{"formula": "orthorhombic Al2 Mg1 N4 Si1", "sg": "Pmn21, no. 31", "xc": "r²SCAN+rVV10", "G-modulus [GPa]": 122, "modulus of elasticity in tension [GPa]": 305}
{"formula": "cubic O2 Po1", "sg": "Fm-3m, no. 225", "xc": "r²SCAN", "G-modulus [GPa]": 83, "modulus of elasticity in tension [GPa]": 217}
{"formula": "tetragonal Ru4 Sc1 Sn3", "sg": "I4/mmm, no. 139", "xc": "r²SCAN", "G-modulus [GPa]": 103, "modulus of elasticity in tension [GPa]": 263}
{"formula": "orthorhombic Cu5 In1 Y12", "sg": "Immm, no. 71", "xc": "r²SCAN", "G-modulus [GPa]": 26, "modulus of elasticity in tension [GPa]": 68}
{"formula": "orthorhombic Pt3 Ta1", "sg": "Pmmn, no. 59", "xc": "r²SCAN", "G-modulus [GPa]": 97, "modulus of elasticity in tension [GPa]": 261}
{"formula": "monoclinic B1 N3 Ti6", "sg": "P21/m, no. 11", "xc": "r²SCAN", "G-modulus [GPa]": 116, "modulus of elasticity in tension [GPa]": 293}
{"formula": "orthorhombic Fe3 Ga2 Mn1", "sg": "Cmmm, no. 65", "xc": "r²SCAN", "G-modulus [GPa]": 57, "modulus of elasticity in tension [GPa]": 149}
{"formula": "tetragonal Bi2 Ni1 O6", "sg": "P42/mnm, no. 136", "xc": "r²SCAN+U+rVV10", "G-modulus [GPa]": 65, "modulus of elasticity in tension [GPa]": 171}
{"formula": "monoclinic Al4 Mg1 Na6 O36 Si13", "sg": "C2, no. 5", "xc": "r²SCAN", "G-modulus [GPa]": 87, "modulus of elasticity in tension [GPa]": 215}
{"formula": "monoclinic Al1 Ca2 Pd2", "sg": "C2/c, no. 15", "xc": "DFT-LDA", "G-modulus [GPa]": 32, "modulus of elasticity in tension [GPa]": 85}
{"formula": "orthorhombic In3 O7 V1", "sg": "Cmcm, no. 63", "xc": "r²SCAN+U", "G-modulus [GPa]": 70, "modulus of elasticity in tension [GPa]": 185}
{"formula": "B27 TiSi", "xc": "DFT-LDA", "G-modulus [GPa]": 110, "modulus of elasticity in tension [GPa]": 270, "measured": "Young's modulus 264 GPa (polycrystal, nanoindentation at 50 mN)"}
{"formula": "tetragonal Pb1 Zr3", "sg": "I-4, no. 82", "xc": "r²SCAN", "G-modulus [GPa]": 32, "modulus of elasticity in tension [GPa]": 86}
{"formula": "orthorhombic In2 Rh1 Y1", "sg": "Cmcm, no. 63", "xc": "r²SCAN", "G-modulus [GPa]": 31, "modulus of elasticity in tension [GPa]": 85}
{"formula": "monoclinic O5 Si1 W1", "sg": "Cc, no. 9", "xc": "r²SCAN", "G-modulus [GPa]": 47, "modulus of elasticity in tension [GPa]": 115}
{"formula": "monoclinic In31 Ni1 Se16 Sn16", "sg": "P2, no. 3", "xc": "r²SCAN+rVV10", "G-modulus [GPa]": 17, "modulus of elasticity in tension [GPa]": 45}
{"formula": "monoclinic Gd1 O4 Ru1", "sg": "C2/c, no. 15", "xc": "r²SCAN+rVV10", "G-modulus [GPa]": 78, "modulus of elasticity in tension [GPa]": 203}
{"formula": "orthorhombic Ir1 Ta1 Te4", "sg": "Pmn21, no. 31", "xc": "r²SCAN+D4", "G-modulus [GPa]": 18, "modulus of elasticity in tension [GPa]": 46}
{"formula": "tetragonal Al1 F1 O3 Sr2", "sg": "P4/nmm, no. 129", "xc": "r²SCAN", "G-modulus [GPa]": 67, "modulus of elasticity in tension [GPa]": 168}
{"formula": "pseudobrookite-type CoTi2O5", "xc": "r²SCAN+rVV10", "G-modulus [GPa]": 67, "modulus of elasticity in tension [GPa]": 181}
{"formula": "orthorhombic Ge1 Nb1 Rh1", "sg": "Pnma, no. 62", "xc": "r²SCAN", "G-modulus [GPa]": 99, "modulus of elasticity in tension [GPa]": 258}
{"formula": "LiGe3P3", "sg": "Pbam", "xc": "r²SCAN", "G-modulus [GPa]": 24, "modulus of elasticity in tension [GPa]": 59}
{"formula": "hexagonal Al1 Mg15", "sg": "P-6m2, no. 187", "xc": "r²SCAN", "G-modulus [GPa]": 23, "modulus of elasticity in tension [GPa]": 59}
{"formula": "ilmenite-type MnGeO3", "xc": "r²SCAN", "G-modulus [GPa]": 65, "modulus of elasticity in tension [GPa]": 174}